| compound | space group | system | observed | method | remark | result |
|---|---|---|---|---|---|---|
| In$_{2}$AlGaO$_{6}$ | R3 | - | - | GGA-PBEsol | - | ρ$_{calc}$ 6.180 g/cm3; average nearest-neighbor distance 1.987 angstrom; a-axis length 5.294 angstrom; c lattice constant 14.03 angstrom; mean nearest-neighbour (NN) distance of aluminum for a coordination number of 6 1.957 angstrom; mean nearest-neighbour (NN) distance of gallium for a coordination number of 6 2.006 angstrom |
| Rb$_{2}$Cd$_{8}$As$_{5}$P | Pm | - | - | GGA-PBE | doubtful | density of states within about 0.4 eV of the Fermi energy 0.067 states/eV per atom |
| SnGeSe$_{2}$ | Pmc2$_{1}$ | V$_\text{Ge}^{×}$ defect, 32-atom simulation cell, with respect to the elemental phases | - | optB88-vdW | - | formation energy E$_{f}$ 1.80 eV |
| In$_{2}$GaAsSb$_{2}$ (010) | Imm2 | 6.7 Å thick film | - | RPBE | - | electron affinity (EA) 4.21 eV |
| wurtzite AlN (10$\bar{1}$0) | - | 8.1 Å thick film | - | PET-OMAD-S (machine-learned potential) | - | surface formation energy 2.23 J/m^2 |
| aragonite-type PbCO$_{3}$ | - | - | volume = 13.54 Å³/atom (diffraction) | MACE-MPA-0 (machine-learned potential) | - | mean atomic volume 14.4 Å³ per atom |
| SnSi$_{3}$O$_{8}$ | Immm | Ga$_\text{Si}$ defect (6-fold site), substitution level 1/12 | - | GGA-PBEsol | - | computed widest band gap in the vicinity of the Fermi level 3.096 eV; computed electronic gap between occupied and empty levels 0.000 eV |
| HfTiN2 | P4/mmm | - | - | GGA-PBEsol | - | a-axis length 3.096 angstrom; c lattice constant 4.367 angstrom |